DFT results

At the r2SCAN+U+rVV10 level, FeO2Zn (Fdd2) shows an E_form of -1.51 eV atom⁻¹.

At the DFT-PBE level, hexagonal GePd2 (P-62m) shows a B0 of 153 GPa.

At the DFT-HSE06 level, Ag3NbO4 (P2/c) shows a calculated minimum direct band gap of 2.22 eV.

At the DFT-r2SCAN level, In3Lu2Rh14 (R-3m) shows a density of 11.31 g/cm^3, an energy relative to competing phases of 238 meV/atom, a cohesive energy of 5.03 eV atom⁻¹ and an electronic density of states at the Fermi level N(EF) of 1.16 per eV per atom.

According to DFT-PBE, B2O3 (P-62m) has a V/N of 28.4 Å^3/atom. In experiments on B2O3 (P3121), the volume is 9.05 Å³/atom (diffraction).

According to DFT-PBE, Li2O (P63mc) has a V/N of 8.3 Å^3/atom. As measured, Li2O (Fm-3m) has a volume of 8.23 Å³/atom (diffraction).

According to DFT-PBE, HfMgO6Ta2 (P1) has a V/N of 11.7 Å^3/atom.

At the PBEsol+DMFT at 600 K with a fixed double counting, paramagnetic level, B3Fe10 (C2/c) (double counting: fixed, kelvin: 600) shows a paramagnetic DMFT band gap of 0.0 eV, a long-time local moment from DMFT of 1.9 Bohr magnetons and an equal-time local moment from DMFT of 2.48 Bohr magnetons.

According to HSEsol, NaAg3Te2 (P-3m1) has a calculated minimum direct band gap of 2.20 eV, a density of 5.35 g/cm^3 and an energy relative to competing phases of 121 meV/atom.

At the DFT-r2SCAN level, CuPRb2 (Cmcm) shows a magnetic moment per atom of 0.00 μ_B/atom.

At the DFT-HSE06 level, HgO2 (C2/m) shows a calculated band-gap energy of 1.87 eV.

At the DFT-r2SCAN level, aluminium arsenate (AlAsO4) (I4_1md) shows a density of 5.12 g/cm^3, an energy relative to competing phases of 22 meV/atom and a cohesive energy of 5.12 eV atom⁻¹. Experiment gives AlAsO4 (trigonal, P3121) a density of 3.25 g/cm³ (298 K).